Calculated properties

SnSi₂Ge₃ (I4̄m2, no. 119), -0.75% biaxial strain parallel to (001) | PBEsol | εzz (z normal to the (001) plane) 0.605 %
Li₂TaNbO₆ (R3̄, no. 148), at p = 4 GPa | SevenNet-0 (machine-learned potential) | volume 10.7 Å³/atom
orthorhombic silicon diselenide (Ibam, no. 72) | PBEsol+D3 (remark: doubtful: it relaxed to a cell whose proportions differ from the given one's by over 8%) | hole eff. mass (directional harmonic avg.) 1.005 m0
WMoS₄ (P6̄m2, no. 187), +1.5% uniaxial deformation along [0001], cell otherwise fixed | rev-vdW-DF2 | softest optical mode frequency at q = 0 (negative if unstable) 25.60 1/cm
Pb₂CdAs₂ (Cmc2₁, no. 36), +4.5% shear deformation between [100] and [001] | PBE | hole eff. mass (directional harmonic avg.) 0.195 m0 | E_strain 2.078 meV atom⁻¹ | shearing stress 0.515 GPa
ScInAlN₃ (P3m1, no. 156) | PBEsol (remark: doubtful) | hole eff. mass (directional harmonic avg.) 0.687 m0
RuCoNi₂Si₈ (R3m, no. 160), +0.75% shear deformation between [11̄00] and [0001] | SevenNet-0 (machine-learned potential) | E_strain 0.039 meV atom⁻¹ | shearing stress 0.126 GPa
karrooite (magnesium dititanate) (Cmcm, no. 63) | LAK (remark: doubtful: it includes the strain energy of another functional's geometry) | E_form -3.35 eV/atom; vs experiment: formation enthalpy -2508.1 kJ/mol (298 K)
manganese metagermanate ilmenite, -3.6% uniaxial deformation along [0001], cell otherwise fixed | LDA | net magnetization 0.00 μB per atom
Cs₂Ge₂Cl₃Br₃ (P4̄m2, no. 115), at p = 2 GPa | PET-OMAD-S (machine-learned potential) | volume 28.7 Å³/atom
Pb3ZnO4 (P4/mmm) | rVV10 (remark: without LO-TO splitting) | ω_max(Γ) 507 1/cm
antiperovskite Co₃ZnN | MACE-MPA-0 (machine-learned potential) | polycrystalline longitudinal sound velocity 6.421 km s⁻¹ | vt (polycrystal) 3.293 km s⁻¹ | Debye temperature ΘD from the average sound velocity 503.2 K
AlIn₃O₆ (R3, no. 146), -2% biaxial strain parallel to (101̄0) | PBE | volume 11.7 Å³/atom
antimony tritelluride (Sb₂Te₃) (R3̄m, no. 166) | r2SCAN+D4 | volume 33.0 Å³/atom; vs experiment: volume 31.97 Å³/atom (302 K, diffraction)
Cu2GaAlO4 (P-3m1) | PBE | softest optical mode frequency at q = 0 (negative if unstable) 62.45 1/cm
Al₅BN₆ (R3, no. 146) | PET-MAD-S 1.6+D3(BJ) (machine-learned potential) | volume 9.5 Å³/atom